compound	space group	experiment	theory	bulk modulus [GPa]
Bi$_2$MgCaBa	No. 36	-	r2SCAN+rVV10	34
Mn7InN2	P4/mmm	-	r2SCAN meta-GGA	108
orthorhombic V$_2$O$_5$	No. 59	bulk modulus = 50 GPa	r2SCAN meta-GGA	65
otavite (CdCO3)	R-3c	bulk modulus = 98 GPa (powder, 295 K, X-ray P-V data to 7.3 GPa)	r2SCAN+rVV10	111
cubic BAs	No. 216	bulk modulus = 148 GPa (cubic)	r2SCAN+U+rVV10	143
Bi$_2$SnIn$_2$	No. 12	-	r2SCAN+rVV10	46
InAuDy	No. 189	-	GGA-PBEsol	97
CaGdO2	R-3m	-	r2SCAN meta-GGA	135